DFT results

InScO3 (space group C2/m), (100) surface, 17.5 Å film by SevenNet-0 (machine-learned potential) -> surface energy γ 0.8 J m-2
HfTiC (space group Cmmm), (010) surface, 11.5 Å film by DFT (r2SCAN) -> nearest-neighbor distance averaged over all atoms 2.168 Å, vertical distance between the film's topmost and bottommost nuclei 10.54 Å, separation of the closest pair of atoms 2.127 Å
V2CrTa3C6 (space group P-6) by DFT (PBE) -> density of electronic states g(E) within roughly 0.4 eV on either side of the Fermi level 0.530 states/eV per atom, mixing energy relative to VTaC$_{2}$ and CrTaC$_{2}$ in the P$\bar{6}$ structure -21.32 meV atom⁻¹
PdNi3, (110) film, about 8 Å thick ({111} on the underlying cubic axes) by DFT (r2SCAN) -> workfunction 4.8 eV
wurtzstannite Cu$_{2}$CdGeS$_{4}$, sulfur-site bromine (site 2 of 3), 6.25% Br doping by DFT (PBEsol) -> calculated maximum bandgap in the neighbourhood of the Fermi energy 0.346 eV, calculated occupied-unoccupied gap 0.000 eV [lab value: undoped Cu2CdGeS4 (Pmn21): band gap 2.04 eV (powder, external quantum efficiency edge)]
RhCo (space group Amm2) by DFT (PBEsol) -> ΔH$_{f}$ 0.1 eV atom⁻¹
FeTeS(100) (space group Pmn2$_{1}$), slab thickness = 3.6 Å by LDA+U (remark: doubtful: it includes the strain energy of another functional's geometry) -> surface energy γ 1.2 J m-2
NiAs, (11$\bar{2}$0)-oriented slab, approx. thickness 7 Å, Co instead of the outermost Ni by DFT (PBE) -> nearest-neighbor distance averaged over all atoms 2.319 Å, height difference Δz between the highest and lowest atoms 5.776 Å, d$_{NN}$ between a substituted site and the rest of the film 2.256 Å
ordered Zr$_{0.5}$Ti$_{0.5}$N(110) (space group P4/mmm), slab thickness = 4.5 Å by DFT (PBE) -> surface energy γ 1.3 J m-2
Zn$_{2}$Cd$_{6}$S$_{3}$Se$_{5}$ (space group Cm) by DFT (LDA) -> orientationally averaged effective hole mass (harmonic average) 0.284 m₀
In$_{7}$P$_{2}$As$_{5}$ (space group R3m), neutral arsenic vacancy defect (site 2 of 5), pure-element reservoirs, 42-atom supercell by MACE-MPA-0 (machine-learned potential) -> ΔE$_{f}$ 2.0 eV
Pt$_{2}$S$_{2}$SeTe(010) (space group Cm), slab thickness = 7.5 Å by DFT (PBEsol) -> density of electronic states g(E) within roughly 0.2 eV on either side of the Fermi level 0.561 states/eV per atom
H$_{4}$AsF (space group P6$_{3}$mc), fluorine-site oxygen, substitution level 1/6 by DFT (r2SCAN) (remark: doubtful: it includes the strain energy of another functional's geometry) -> substitution energy 1.5 eV
IrCuAl2 (space group Cmme), (110) surface, 6.5 Å film by DFT (PBE) -> density of electronic states g(E) within roughly 0.2 eV on either side of the Fermi level 0.500 states/eV per atom
In$_{2}$Bi (space group P6$_{3}$/mmc) by PET-OMAD-S (machine-learned potential) -> ΔH$_{f}$ 0.0 eV atom⁻¹
SnSi$_{2}$CGe$_{2}$(010) (space group Imm2), slab thickness = 3.8 Å by PET-OMat-S (machine-learned potential) -> surface energy γ 0.7 J m-2
WZ InAs(10$\bar{1}$0), slab thickness = 14.9 Å by DFT (PBEsol) -> CBM depth below vacuum 4.5 eV [lab value: InAs (F-43m): electron affinity 4.9 eV]
PbFCl-type ZrOS(101), slab thickness = 9.3 Å by revPBE (remark: doubtful: it includes the strain energy of another functional's geometry) -> surface energy γ 1.1 J m-2
Ta$_{3}$VZr$_{4}$C$_{4}$N$_{4}$ (space group P3m1) by DFT (PBE) (remark: doubtful) -> magnetization M 0.0 Bohr magnetons per atom
Co2AlPb2 (space group P-3m1) by SevenNet-l3i5 (machine-learned potential) -> softest optical mode frequency at q = 0 (negative if unstable) 60.84 cm^-1
SiO2, (100) film, about 8 Å thick, with Se for the outermost O by hybrid DFT (HSE06) -> calculated minimum vertical band gap 4.763 eV
Cd2AsI (space group P3m1) by PET-OMAD-S+D3(BJ) (machine-learned potential) (remark: without LO-TO splitting) -> highest Γ-point phonon frequency 225 cm^-1
ScAg2 (space group I4/mmm), (001) surface, 17.9 Å film by optB88-vdW -> workfunction 4.3 eV
TiSi2 (space group C2/c) by DFT (PBEsol) -> lattice constant a 3.517 Å, b lattice parameter 13.35 Å, c 3.556 Å